| crystal | space group | functional | remark | Mn spin magnetic moment m_s [Bohr magnetons] | measured |
|---|---|---|---|---|---|
| hexagonal HoMnO3 | P63cm, #185 | GGA-PBEsol | 4f moments left out | 2.99 | ordered moment = 3.5 μB (hexagonal, for Mn, 4.2 K) |
| trigonal Mn2ZnAs2 | P-3m1, #164 | optB86b-vdW | - | 3.15 | - |
| hexagonal Mn3Ge | P63/mmc | r²SCAN+D4 | - | 3.62 | ordered moment = 2 μB (hexagonal, for Mn, neutron diffraction) |
| half-Heusler MnNiSb | - | r²SCAN | - | 3.89 | ordered moment = 3.85 μB (for Mn, XMCD sum rules) |
| hexagonal Mn3Sn | P63/mmc, #194 | vdW-DF2 | - | 2.66 | ordered moment = 3 μB (hexagonal, AB-stacked breathing kagome, for Mn, neutron diffraction) |
| hübnerite (MnWO4) | - | optB86b-vdW | - | 3.90 | ordered moment = 4.5 μB (wolframite, monoclinic P2/c, for Mn, 9 K, neutron diffraction) |
| α-MnS | Fm-3m, #225 | r²SCAN | - | 4.31 | ordered moment = 5 μB (α, for Mn, low temperature, neutron diffraction) |
| Mn2SiO4 | Pnma | GGA-PBE | - | 4.14 | ordered moment = 5 μB (orthorhombic, for Mn, 4.2 K) |